Calculated properties

DFT (PBE) run on orthorhombic SnSi₂CGe₂ in Imm2 finished: V/N = 19.7 Å³/atom
vdW-DF-cx run on monoclinic TiBr₃Cl in P2 finished: V/N = 28.1 Å³/atom
DFT (r2SCAN) run on tetragonal AgAuHgSiTe₄ in I4̄ finished: V/N = 31.3 Å³/atom
DFT (r2SCAN) run on CsGaS₂-mC16 finished: V/N = 31.5 Å³/atom [observed: volume 30.83 Å³/atom (diffraction)]
DFT (PBE) run on orthorhombic TaWO₄ in Cmmm finished: V/N = 11.6 Å³/atom
WC run on In3GaO6 in R3 finished: V/N = 12.2 Å³/atom
SevenNet-l3i5 (machine-learned potential) run on cubic SmCd in Pm3̄m finished: V/N = 27.9 Å³/atom [observed: volume 26.81 Å³/atom (diffraction)]
DFT (LDA) run on monoclinic Y₂ScIn₃AlGaN₈ in Cm finished: V/N = 11.7 Å³/atom